Simulation summary

## LiPd2Sn (space group Fm-3m)
GGA-PBEsol results
volume: 15.3 Å³ per atom
measured: volume = 15.36 Å³/atom (diffraction)

## BeAu2GeO4 (space group I-4)
HISS+SOC results
volume: 11.8 Å³ per atom

## SrPbFeBiO6 (space group F-43m)
SCAN results
remark: not the ground state
volume: 13.5 Å³ per atom

## ordered Sn0.6Si0.4 (space group I41/amd)
MACE-MPA-0 (machine-learned potential) results
volume: 28.6 Å³ per atom

## MoSiSb (space group P4/nmm)
PET-MAD-S 1.6 (machine-learned potential) results
volume: 17.3 Å³ per atom

## In3GaAs3Sb (space group Pm), -0.75% [001] uniaxial strain
HISS+SOC results
volume: 27.8 Å³ per atom

## TiTa2NbC2 (space group Pm)
r²SCAN results
volume: 13.7 Å³ per atom

## NaAgLiRhH6 (space group P3m1)
PET-OMat-S (machine-learned potential) results
volume: 12.1 Å³ per atom

## Cu2S (space group Pn-3m)
PET-MAD-S 1.6 (machine-learned potential) results
volume: 19.9 Å³ per atom
measured: Cu2S (P43212): volume = 15.02 Å³/atom (diffraction)

## Ag2MgSnS3Se (space group Cm)
GGA-PBEsol results
volume: 24.0 Å³ per atom

## ordered In0.2Ga0.8Sb (space group R3m)
HSE results
volume: 30.1 Å³ per atom

## Au2In3Sb (space group R3m)
GGA-PBEsol results
volume: 23.9 Å³ per atom